- KMn3S6 [P-3m1, No. 164]: r2SCAN+rVV10 (remark: the magnetic order is undecided) largest local moment 3.43 μB, saturation magnetic polarisation Js 0.62 T, magnitude of the spin polarization at the Fermi level 100 %, energetic preference for ferromagnetism over the lowest-lying alternative ordering 2 meV per magnetic atom
- Li2Mo(PO4)2 [P-3, No. 147]: r2SCAN+U (remark: the magnetic order is undecided) largest local moment 1.20 μB, saturation magnetic polarisation Js 0.16 T, energetic preference for ferromagnetism over the lowest-lying alternative ordering 0.0 meV per magnetic atom
- V4SiTe4Se4 [F-43m]: DFT-r2SCAN largest local moment 1.89 μB, saturation magnetic polarisation Js 0.28 T, magnitude of the spin polarization at the Fermi level 94 %, energetic preference for ferromagnetism over the lowest-lying alternative ordering 15 meV per magnetic atom
- LaMoO3 [Pnma]: DFT-HSE06 largest local moment 1.55 μB, saturation magnetic polarisation Js 0.00 T, energetic preference for ferromagnetism over the lowest-lying alternative ordering -168 meV per magnetic atom
- Y3CoAl3 [C2/m]: DFT-r2SCAN largest local moment 1.22 μB, saturation magnetic polarisation Js 0.00 T, magnitude of the spin polarization at the Fermi level 0.00 %, energetic preference for ferromagnetism over the lowest-lying alternative ordering -13 meV per magnetic atom
- TiNbIr2 [I4/mmm]: DFT-r2SCAN (remark: the magnetic order is undecided) largest local moment 0.32 μB, saturation magnetic polarisation Js 0.00 T, magnitude of the spin polarization at the Fermi level 0.00 %, energetic preference for ferromagnetism over the lowest-lying alternative ordering -2 meV per magnetic atom
- Cr2TiS4 [C2/m]: DFT-r2SCAN (remark: the magnetic order is undecided) largest local moment 2.97 μB, saturation magnetic polarisation Js 0.75 T, magnitude of the spin polarization at the Fermi level 16 %, energetic preference for ferromagnetism over the lowest-lying alternative ordering 1 meV per magnetic atom
- SrCo4B4 [P42/n, No. 86]: DFT-r2SCAN largest local moment 0.57 μB, saturation magnetic polarisation Js 0.25 T, magnitude of the spin polarization at the Fermi level 85 %, energetic preference for ferromagnetism over the lowest-lying alternative ordering 4 meV per magnetic atom
- manganese molybdate [C2/c, No. 15]: r2SCAN+U largest local moment 4.17 μB, saturation magnetic polarisation Js 0.17 T, energetic preference for ferromagnetism over the lowest-lying alternative ordering -4.9 meV per magnetic atom
- orthoferrite SmFeO3 [Pnma]: r2SCAN+rVV10 (remark: 4f moments left out) largest local moment 3.79 μB, saturation magnetic polarisation Js 0.00 T, energetic preference for ferromagnetism over the lowest-lying alternative ordering -299 meV per magnetic atom [measured: saturation magnetisation = 0.008394 T (weak ferromagnetism of canted antiferromagnet)]
- Ca2NiIrO6 [P21/c, No. 14]: DFT-r2SCAN largest local moment 1.56 μB, saturation magnetic polarisation Js 0.00 T, energetic preference for ferromagnetism over the lowest-lying alternative ordering -60 meV per magnetic atom
- InV2O6 [P-1]: DFT-r2SCAN (remark: the magnetic order is undecided) largest local moment 0.65 μB, saturation magnetic polarisation Js 0.113 T, energetic preference for ferromagnetism over the lowest-lying alternative ordering 0.0 meV per magnetic atom
- Ni3AlO6 [R3, No. 146]: DFT-r2SCAN (remark: the magnetic order is undecided) largest local moment 1.18 μB, saturation magnetic polarisation Js 0.39 T, magnitude of the spin polarization at the Fermi level 100 %, energetic preference for ferromagnetism over the lowest-lying alternative ordering 1 meV per magnetic atom
- Ca3CoRhO6 [R-3c, No. 167]: DFT-r2SCAN (remark: the magnetic order is undecided) largest local moment 2.72 μB, saturation magnetic polarisation Js 0.36 T, energetic preference for ferromagnetism over the lowest-lying alternative ordering -2 meV per magnetic atom [measured: ordered moment = 3.7 μB (for Co, along c, ordered trigonal prismatic Co site, neutron diffraction), saturation moment per atom = 0.3636 μB (in a saturating field, field-induced saturation magnetisation)]
- GdNiSi2 [Cmcm]: DFT-r2SCAN largest local moment 7.08 μB, saturation magnetic polarisation Js 0.00 T, magnitude of the spin polarization at the Fermi level 0.00 %, energetic preference for ferromagnetism over the lowest-lying alternative ordering -7 meV per magnetic atom
- LaMg2Ni9 [R-3m, No. 166]: DFT-r2SCAN largest local moment 0.45 μB, saturation magnetic polarisation Js 0.23 T, magnitude of the spin polarization at the Fermi level 50 %, energetic preference for ferromagnetism over the lowest-lying alternative ordering 12 meV per magnetic atom